Calculated properties

crystal  space group  experimental value  theory  remark  top zone-centre optical mode [cm^-1]
CuSbSe3  Cmc21  -  r²SCAN+rVV10  has imaginary modes; without LO-TO splitting  240
monoclinic MoFeLaCaO₆  Pc  -  r²SCAN+U  without LO-TO splitting  710
rhombohedral CaBa₂C₆O₆N₆  R3̄  -  r2SCAN meta-GGA  without LO-TO splitting  1562
trigonal Pb₂K₂Ge₂O₇  P3̄  -  r2SCAN meta-GGA  without LO-TO splitting  885
Pr3Mn2Sb3O14  R-3m  -  r²SCAN+U  has imaginary modes; without LO-TO splitting  749
trigonal NbAl₃Sr₃Si₂O₁₄  P321  -  r2SCAN meta-GGA  without LO-TO splitting  1001
monoclinic Pr₅As₂O₁₀Cl  C2/m  -  r2SCAN meta-GGA  without LO-TO splitting  753
orthorhombic lead(IV) sulfide  Pnnm  -  r²SCAN+rVV10  has imaginary modes; without LO-TO splitting  490
CoTiO3  R-3  highest zone-centre phonon 695 cm⁻¹ (powder, Raman spectroscopy)  PBEsol+U  without LO-TO splitting  679
orthorhombic CoHfP  Pnma  -  r2SCAN meta-GGA  without LO-TO splitting  403
LiFeP2O7  P21  -  r²SCAN+U  without LO-TO splitting  1211
hexagonal CuEuAs  P6₃/mmc  -  r2SCAN meta-GGA  without LO-TO splitting  220
monoclinic CoBaF₄  Cc  -  r²SCAN+U  without LO-TO splitting  489
maricite sodium cobalt phosphate  -  -  r²SCAN+U  has imaginary modes; without LO-TO splitting  1109
monoclinic ScBaF₅  C2/c  -  r2SCAN meta-GGA  has imaginary modes; without LO-TO splitting  502
Co2SiO4  Pnma  Co2SiO4 (Fd-3m): highest zone-centre phonon 838 cm⁻¹ (Raman)  r²SCAN+U  without LO-TO splitting  952